We ran DFT-PBE on Mg3Hg2ZnTe6 (space group P3m1) and found that its volume is 34.4 A^3/atom. When ScGa₂AlO₆ (space group P6̄m2, No. 187) is calculated with MACE-MPA-0 (machine-learned potential), the enthalpy of formation is -2.55 eV atom⁻¹. When B₄C₂Sn (space group R3m, No. 160) is calculated with vdW-DF-cx, the enthalpy of formation is 0.74 eV atom⁻¹. When Mo₂W₂Se₅Te₃ (space group P3m1, No. 156) is calculated with rev-vdW-DF2, the theoretical density is 8.317 g/cc, the mean nearest-neighbour distance is 2.596 Å, the lattice constant a is 3.389 Å, the c-axis lattice parameter is 26.84 Å and the average of the 6 shortest interatomic distances from the Mo site is 2.596 Å. We ran DFT-PBE on Ti2O3 (space group R-3m) (at 6 GPa) and found that its theoretical density is 2.774 g/cc, its mean nearest-neighbour distance is 1.811 Å, its minimum distance from Ti to its nearest neighbors is 1.811 Å, its first-shell Ti bond distance (max.) is 1.811 Å and its volume strain εV is -26.86 %. In the lab, Ti2O3 (corundum type, R-3c) at ambient pressure shows a density of 4486 kg/m³. We ran DFT-PBEsol on KO₃Br (space group R3m, No. 160) and found that its lattice constant a is 5.927 Å, its c-axis lattice parameter is 8.206 Å, its theoretical density is 3.333 g/cc and its mean nearest-neighbour distance is 1.915 Å. Measurements on KO3Br (R3m) find a = 6.015, c = 8.142 Å (KBrO3 type) and a density of 3.32 g/cm³ (rhombohedral, single crystal). When CuZnO₂ (space group P6̄m2, No. 187) is calculated with revPBE (remark: doubtful), the magnetization M is 0.00 μB per atom. We ran DFT (r2SCAN) on FeMn2SO7 (space group Cm) and found that its largest local magnetic moment (spin contribution) is 4.270 Bohr magnetons. We ran DFT-PBEsol on IrCoAl₂ (space group P4/mmm, No. 123) ([100] axis strained uniaxially by +1.6%) and found that its DOS near EF (about ±0.2 eV) is 0.308 states/eV per atom, its average Fermi velocity is 4.068 10⁵ m/s, its DOS spin polarization near EF is 14.77 %, its largest local magnetic moment (spin contribution) is 0.265 Bohr magnetons, its elastic strain energy is 2.668 meV/atom and its stress along the uniaxial loading direction (positive for tension) is 4.236 GPa. When fct iron platinum (+1% biaxial (001) strain at constant perpendicular cell length) is calculated with DFT (LDA) (remark: without LO-TO splitting), the highest phonon wavenumber at q = 0 (without LO–TO splitting) is 231 1/cm. We ran PBE0@PBE on Sn2GeSiO8 (space group C2) and found that its calculated minimum direct band gap is 5.215 eV. When Zr₃MoN₄ (space group Cmmm, No. 65) ([010] axis strained uniaxially by +0.75%) is calculated with DFT-PBEsol, the DOS near EF (about ±0.2 eV) is 0.313 states/eV per atom, the elastic strain energy is 1.097 meV/atom and the stress along the uniaxial loading direction (positive for tension) is 4.221 GPa. When ellisite (Tl₃AsS₃) (space group R3m, No. 160) is calculated with DFT (r2SCAN), the volume is 27.6 A^3/atom. In experiments on it, the volume is 26.41 Å³/atom (diffraction). When NaCu₂Br₃ (space group Cmcm, No. 63) is calculated with AM05, the volume is 27.7 A^3/atom. We ran DFT-PBEsol on Hf₃Ru₃As₂P (space group P6̄, No. 174) ((112̄0) in-plane biaxial strain of -3%) and found that its calculated electronic band gap is 0.00 eV. We ran DFT-PBEsol on YScAlN₃ (space group I4mm, No. 107) and found that its softest optical mode frequency at q = 0 (negative if unstable) is -199.5 1/cm. We ran GLLB-SC on GaB₂N₂P (space group P3m1, No. 156) (at 8 GPa) (remark: doubtful) and found that its electron effective mass is 0.33 mₑ. When IrHf2VO8 (space group Cmm2) is calculated with MACE-MPA-0 (machine-learned potential), the softest optical mode frequency at q = 0 (negative if unstable) is 92.92 1/cm. We ran PBE+D3 on SbAgSn₂Al₂ (space group P6̄m2, No. 187) (at 3 GPa) and found that its volume is 21.6 A^3/atom. We ran DFT (r2SCAN) on MoSn₃S₈ (space group R3̄m, No. 166) (remark: not the ground state) and found that its largest local magnetic moment (spin contribution) is 1.520 Bohr magnetons. We ran rev-vdW-DF2 on a free-standing 2D crystal of SnGeSeTe (+3% uniaxial strain along the shortest lattice vector) and found that its lattice constant a is 4.323 Å, its b-axis lattice constant is 4.477 Å, its mean nearest-neighbour distance is 2.731 Å, its vertical height h between the lowest and highest atoms is 8.666 Å, its minimum distance from Ge to its nearest neighbors is 2.541 Å and its first-shell Ge bond distance (max.) is 2.863 Å. We ran hybrid DFT (HSE06) on tin dioxide (SnO₂) (space group P3₁21, No. 152) and found that its calculated electronic band gap is 3.49 eV. Experimentally, SnO2 (P42/mnm) has a band gap of 3.6 eV (300 K, optical). We ran PET-MAD-S 1.6 (machine-learned potential) on silver indium telluride (AgInTe₂) (space group R3m, No. 160) and found that its bulk modulus K is 37 GPa. When AgInTe2 (I-42d) is measured, the bulk modulus is 34.01 GPa (powder). When L12 Pt₃Ni ((001) in-plane biaxial strain of -0.5%) is calculated with DFT-PBE, the volume is 14.5 A^3/atom. When HfGeSi₄N₈ (space group Pm, No. 6) ((001) in-plane biaxial strain of -1.2%) is calculated with GFN1-xTB (tight binding) (remark: doubtful), the electron effective mass is 3.24 mₑ. When MgLu₂O₄ (space group I4/mmm, No. 139) (at 1.5 GPa) is calculated with DFT (LDA), the lattice constant a is 3.656 Å, the c-axis lattice parameter is 11.27 Å, the theoretical density is 9.667 g/cc, the mean nearest-neighbour distance is 1.959 Å, the minimum distance from O to its nearest neighbors is 1.828 Å and the first-shell O bond distance (max.) is 2.061 Å. We ran PBEsol+D3(BJ) on InGaO₃ (space group Cm, No. 8) (+3% biaxial (100) strain at constant perpendicular cell length) and found that its calculated electronic band gap is 0.57 eV. Experiment gives unstrained InGaO3 (β-Ga2O3 type, C2/m) a band gap of 3.3 eV (approximate). We ran HSE03 on a free-standing 2D crystal of Pb₂SeTe and found that its electron affinity χ is 3.39 eV. When CdMn3Te4 (space group R3m) (+1.6% biaxial strain in the (0001) plane) is calculated with DFT-PBE, the largest local magnetic moment (spin contribution) is 4.372 Bohr magnetons, the elastic strain energy is 3.295 meV/atom and the mean in-plane normal stress in the tension-positive convention is 1.010 GPa. When Mo₂SeTe₃ (space group Pm, No. 6) is calculated with PBE+D3(BJ), the DOS near EF (about ±0.4 eV) is 0.368 states/eV per atom. We ran PW91 on AlB2-type niobium diboride and found that its DOS near EF (about ±0.2 eV) is 0.339 states/eV per atom and its average Fermi velocity is 8.238 10⁵ m/s. When hexagonal gallium(II) sulfide (+4.5% biaxial (0001) strain at constant perpendicular cell length) is calculated with PET-OMAD-S+D3(BJ) (machine-learned potential), the softest optical mode frequency at q = 0 (negative if unstable) is 22.82 1/cm.